Calculated properties

NiTeS2 (11-20) surface (No. 166), 3.4 Å film / HSE06 hybrid DFT / work function Φ 5.64 eV
Zr4Co3RuSi4 (No. 2) / DFT (PBEsol) (remark: doubtful: it relaxed to a cell whose proportions differ from the given one's by over 8%) / bulk modulus B 191 GPa
Ti4Co3Pd (11-20) surface (No. 166), 10.6 Å film / EAM (force field) / E_surf 1.58 J m⁻²
BaAu2GaAl (Cmme), Ni substituting for Au (4-fold site), 1 in 12 / PET-OMat-S (machine-learned potential) / substitution energy 0.82 eV
BaCa4Te3Se2 (No. 8) / PET-OMAD-S (machine-learned potential) / cell volume per atom 30.7 A^3/atom
SrAlSiH (No. 156) / HSEsol / computed energy band gap 1.06 eV; vs experiment: optical gap = 0.63 eV (at an unstated temperature, by optical absorption)
LiSr2Fe2N3 (No. 15) / HSE06 hybrid DFT / highest spin moment of any atom 2.897 μB
GdSiO (No. 12), neutral missing Si atom (v_Si), 24-atom cell, from the pure elements / SevenNet-0 (machine-learned potential) / ΔEf 1.37 eV